Simulation summary

With LAK, we obtain for YSc2Al2N5 in No. 160 a calculated E_gap of 0.76 eV.
With GGA-PBE, we obtain for ErNiAuGa2 in No. 129 a length of lattice vector a of 4.197 Å and a cell length c of 10.13 Å.
Calculations on WSnSe4 in No. 187 with vdW-DF-cx yield an average volume per atom of 22.7 Å³ per atom.
Calculations on EuCo2Al9 in No. 191 (+1.5% [1-100] uniaxial strain) with GGA-PBE yield a magnetic moment per atom of 0.58 μB per atom.
Calculations on rock-salt AgCl in Fm-3m (+1% biaxial strain in the (001) plane) with DFT-LDA (remark: without LO-TO splitting) yield a top zone-centre optical mode of 148 cm⁻¹. As measured, unstrained AgCl (Fm-3m) has a highest zone-centre phonon of 119 cm⁻¹ (25 K, far-infrared reflection).
Calculations on nickel disilicide in No. 225 (applied [001]–[110] shear of +5.4%) with GGA-PBEsol yield a density of states N(E) averaged over approximately E_F ± 0.2 eV of 0.307 states/eV per atom, a mean Fermi speed of 6.298 10⁵ m/s, a total energy per atom referenced to zero strain of 9.133 meV per atom and a stress in shear of 4.251 GPa.
With PET-MAD-S 1.6 (machine-learned potential), we obtain for CsRbPtCl3Br3 in No. 160 an average volume per atom of 31.7 Å³ per atom.
Calculations on WMoS4 in No. 187 ((0001) biaxial strain, ε = +1%) with GFN1-xTB (tight binding) yield an average volume per atom of 17.6 Å³ per atom.
Calculations on SnSb2Te4 in No. 119 (-2% [001] uniaxial strain) with PET-OMAD-S (machine-learned potential) yield an average volume per atom of 31.7 Å³ per atom. In the lab, unstrained SnSb2Te4 (R-3m) shows a volume of 31.94 Å³/atom (diffraction).
Calculations on YSc3AlN5 in Cm (-1% biaxial strain in the (010) plane) with SCAN yield an average volume per atom of 11.4 Å³ per atom.
Calculations on A15 vanadium-gallium with GGA-PBE (remark: doubtful: it includes the strain energy of another functional's geometry) yield a formation energy per atom of -0.17 eV/atom.
Calculations on a sheet of Sn2SeS (on the lattice of Ge2SeS) with HSEsol yield an ionization potential (IP) of 4.52 eV.